{"formula": "U3ThCs2O12", "sg": "#69", "xc": "r²SCAN", "mass per unit volume [g/cm3]": 7.22, "cohesion energy [eV per atom]": 6.37}
{"formula": "Sc3Pt5", "sg": "Cmmm", "xc": "GGA-PBE", "atomic volume [Å³ per atom]": 17.0}
{"formula": "U2GdO6", "sg": "#44", "xc": "r²SCAN+U", "mass per unit volume [g/cm3]": 10.13, "E_compound − E_competing phases [meV atom⁻¹]": 12}
{"formula": "ReMn2NiO6", "sg": "#146", "xc": "r²SCAN+U", "mass per unit volume [g/cm3]": 6.88, "E_compound − E_competing phases [meV atom⁻¹]": 59, "electronic density of states at the Fermi level N(E_F) [per eV per atom]": 0.29}
{"formula": "Pb3FeO5H", "sg": "#173", "xc": "r²SCAN+U", "atomic volume [Å³ per atom]": 14.7}
{"formula": "KOH·2H2O", "sg": "#107", "xc": "r²SCAN+rVV10, harmonic", "lowest Γ-point optical phonon frequency (r2SCAN, negative if imaginary) [cm^-1]": 73, "highest q = 0 phonon frequency from the analytic part of the r2SCAN dynamical matrix [cm^-1]": 3797, "r2SCAN frequency of the softest cell-doubling mode (imaginary shown as negative) [cm^-1]": 32, "most negative vibrational frequency with the r2SCAN meta-GGA (0 if all frequencies are real) [cm^-1]": 0, "maximum phonon frequency (r2SCAN) [cm^-1]": 3800, "r2SCAN phonon frequency averaged over all modes [cm^-1]": 1050}
{"formula": "AuCsBrCl2", "sg": "#139", "xc": "HSE", "calculated minimum direct band gap [eV]": 1.14}
{"formula": "scheelite-type rubidium perrhenate", "xc": "G0W0 from r²SCAN", "calculated direct–fundamental quasiparticle gap difference (G₀W₀, electron–hole interaction neglected) [eV]": 0.00}
{"formula": "LiAlSi", "sg": "F-43m", "xc": "GGA-PBE", "formation energy per atom [eV per atom]": -0.08}
{"formula": "ZnSO4", "sg": "I-4", "xc": "GGA-PBE", "atomic volume [Å³ per atom]": 16.0, "measured": "ZnSO4 (Pnma): volume 11.55 Å³/atom (diffraction)"}
{"formula": "elpasolite ScLiK2F6", "xc": "r²SCAN0", "atomic volume [Å³ per atom]": 13.2}
{"formula": "lithium gallium telluride", "sg": "#33", "xc": "HSE", "calculated minimum direct band gap [eV]": 2.64, "measured": "LiGaTe2 (chalcopyrite, I-42d): band gap 2.31 eV"}
{"formula": "MoW3TiC5", "sg": "#160", "xc": "r²SCAN", "formation energy per atom [eV per atom]": -0.33}
{"formula": "PbOs2O6", "sg": "Amm2", "xc": "r²SCAN", "maximum local magnetic moment [μB]": 0.89, "saturation magnetisation μ_0M_s [T]": 0.00, "ferromagnetic stabilization energy relative to the lowest competing magnetic order [meV per magnetic atom]": -137.3}
{"formula": "YNaSe2", "sg": "#166", "xc": "r²SCAN+rVV10", "formation energy per atom [eV per atom]": -2.00}
{"formula": "CsScF4", "sg": "P4/mmm", "xc": "GGA-PBE", "mass per unit volume [g/cm3]": 3.61, "E_compound − E_competing phases [meV atom⁻¹]": 8, "cohesion energy [eV per atom]": 5.19}
{"formula": "NdSc3(BO3)4", "sg": "R32", "xc": "GGA-PBE", "mass per unit volume [g/cm3]": 3.79, "E_compound − E_competing phases [meV atom⁻¹]": -10}
{"formula": "PH5S", "sg": "#129", "xc": "HSE", "calculated minimum direct band gap [eV]": 3.98}
{"formula": "Sr3La2Al2O11", "sg": "#139", "xc": "r²SCAN", "formation energy per atom [eV per atom]": -3.01}
{"formula": "Al4AsP3", "sg": "#6", "xc": "r²SCAN", "electronic dielectric permittivity ε_el (r2SCAN meta-GGA)": 7.57}
{"formula": "VCo2O5", "sg": "#2", "xc": "GGA-PBE", "atomic volume [Å³ per atom]": 9.4}
{"formula": "Ca4CoO5", "sg": "C2/m", "xc": "r²SCAN+U", "remark": "the magnetic order is undecided", "maximum local magnetic moment [μB]": 2.67, "saturation magnetisation μ_0M_s [T]": 0.27, "ferromagnetic stabilization energy relative to the lowest competing magnetic order [meV per magnetic atom]": 0.0}
{"formula": "barium carbide", "sg": "#15", "xc": "r²SCAN+rVV10", "mass per unit volume [g/cm3]": 3.89, "cohesion energy [eV per atom]": 5.97, "measured": "BaC2 (I4/mmm): density 3.9 g/cm³ (X-ray density)"}
{"formula": "Ag2Cu2O3", "sg": "I41/amd", "xc": "r²SCAN", "total magnetic moment per atom [Bohr magnetons per atom]": 0.00}